Calculated properties

When CaSiN$_{2}$ (Cmce, No. 64) is calculated with diffusion Monte Carlo on cohesion (with LDA's fixed nodes, against r2SCAN), the ΔE$_{coh}$ (DMC − DFT) is -0.06 eV atom⁻¹.

We ran DFT (r2SCAN) on Zr$_{2}$Mn$_{3}$Fe (Ama2, No. 40) and found that its calculated bandgap energy is 0.00 eV.

When the SrZrO$_{3}$ (10$\bar{1}$4) surface (R$\bar{3}$, No. 148) is calculated with DFT (r2SCAN), the γ$_{surf}$ is 0.97 J/m^2.

We ran r2SCAN+rVV10 on MnZrSe$_{3}$ (R3c, No. 161) and found that its ρ$_{calc}$ is 5.44 g/cm3, its decomposition energy (negative if stable) is 84 meV atom⁻¹ and its cohesive energy E$_{c}$ is 4.74 eV atom⁻¹.

We ran DFT (r2SCAN) on Ti$_{2}$MoCo$_{4}$Al (P4/mmm, No. 123) and found that its net magnetization is 0.62 μB per atom.

When V$_{2}$OS$_{3}$ (Cc, No. 9) is calculated with r2SCAN+rVV10, the ρ$_{calc}$ is 3.51 g/cm3, the decomposition energy (negative if stable) is 84 meV atom⁻¹, the cohesive energy E$_{c}$ is 5.05 eV atom⁻¹ and the density of states at the Fermi level is 0.06 per eV per atom.

We ran r2SCAN+rVV10 on ScInSb$_{2}$ (Pm, No. 6) and found that its decomposition energy (negative if stable) is 69 meV atom⁻¹ and its cohesive energy E$_{c}$ is 3.71 eV atom⁻¹.

We ran hybrid DFT (HSE06) on SrI2Br4 (I41/a) and found that its calculated direct band gap is 2.04 eV and its calculated electronic band gap E$_{g}$ with SOC included is 1.95 eV.

When V$_{2}$WO$_{7}$ (P6$_{3}$/mmc, No. 194) is calculated with r2SCAN+U+rVV10, the formation enthalpy is -2.15 eV atom⁻¹.

When LiSiBO4 (I-4) is calculated with DFT (r2SCAN), the ρ$_{calc}$ is 2.77 g/cm3, the decomposition energy (negative if stable) is -8 meV atom⁻¹ and the cohesive energy E$_{c}$ is 6.14 eV atom⁻¹.

When CrFe$_{3}$As$_{3}$ (P2$_{1}$/m, No. 11) is calculated with r2SCAN+rVV10, the ρ$_{calc}$ is 6.19 g/cm3, the decomposition energy (negative if stable) is 147 meV atom⁻¹, the cohesive energy E$_{c}$ is 4.01 eV atom⁻¹ and the density of states at the Fermi level is 0.54 per eV per atom.

When MnRu3As8 (P2/m) (double counting: fixed, bands: pbesol, kelvin: 600) is calculated with PBEsol+DMFT at 600 K with a fixed double counting, the DMFT magnetic-ion character of the band-edge states (lesser of the two edge values, 0 if there is no gap or a broad band defines it) is 0.00 %.

When Mn4Pd2Cu2N (I4/mmm) is calculated with DFT (r2SCAN), the calculated bandgap energy is 0.00 eV.

We ran r2SCAN+rVV10 on V2OTe2 (I4/mmm) and found that its formation enthalpy is -1.26 eV atom⁻¹.

When the ZnAl$_{2}$S$_{4}$ (01$\bar{1}$5) surface (R32, No. 155) is calculated with DFT (r2SCAN), the γ$_{surf}$ is 0.31 J/m^2.

When ordered GaSe$_{0.75}$S$_{0.25}$ (P3m1, No. 156) is calculated with G₀W₀@r2SCAN (with r2SCAN's spin-orbit coupling added), the calculated smallest direct gap from G0W0 with spin-orbit coupling is 2.29 eV and the smallest vertical gap minus band gap by single-shot GW including spin-orbit effects is 0.00 eV.

When cubic perovskite SrCoO3 (Pm-3m) (double counting: following, bands: r2scan, kelvin: 600) is calculated with r2SCAN+DMFT at 600 K, the DMFT magnetic-ion character of the band-edge states (lesser of the two edge values, 0 if there is no gap or a broad band defines it) is 0.00 %.

When Y2CoTi2N5 (Cm) is calculated with DFT (r2SCAN) (remark: the magnetic order is undecided), the largest local moment is 2.01 μB, the μ$_{0M}$ is 0.11 T, the modulus of the electron spin polarization P(E$_{F}$) is 30 % and the energy by which FM order is favored over the best competing order is 0.0 meV per magnetic atom.

When Fe$_{2}$S$_{3}$ (Cmc2$_{1}$, No. 36) is calculated with r2SCAN+rVV10, the largest local moment is 3.31 μB, the μ$_{0M}$ is 0.00 T and the energy by which FM order is favored over the best competing order is -572.7 meV per magnetic atom.

We ran DFT (r2SCAN) on the Mn$_{4}$Ir$_{3}$Ga (112) surface (I$\bar{4}$m2, No. 119) and found that its γ$_{surf}$ is 1.99 J/m^2.

We ran DFT (r2SCAN) on InTaO$_{2}$ (Pm, No. 6) and found that its ρ$_{calc}$ is 7.88 g/cm3, its decomposition energy (negative if stable) is 56 meV atom⁻¹, its cohesive energy E$_{c}$ is 6.12 eV atom⁻¹ and its density of states at the Fermi level is 0.18 per eV per atom.

We ran AMSET in r2SCAN on Cs$_{6}$MgGe$_{6}$Si$_{2}$ (Fmm2, No. 42) (temperature: 300, carriers: electrons, doping: 19) and found that its n-type carrier mobility at room temperature computed with AMSET is 24 cm²/Vs, its AMSET-predicted Seebeck coefficient α at room temperature for 10¹⁹ cm⁻³ electron doping is -218 μV K⁻¹ and its maximum n-type power factor at room temperature (AMSET) is 6.4 μW/(cm K²).

Measurements on In2Te3 (F-43m) find a volume of 35.18 Å³/atom (diffraction). We ran r2SCAN+rVV10 on In$_{2}$Te$_{3}$ (Cc, No. 9) and found that its volume is 35.9 A^3/atom.

When Sr$_{2}$TiGeO$_{6}$ (I4$_{1}$/amd, No. 141) is calculated with hybrid DFT (HSE06), the calculated bandgap energy is 3.93 eV.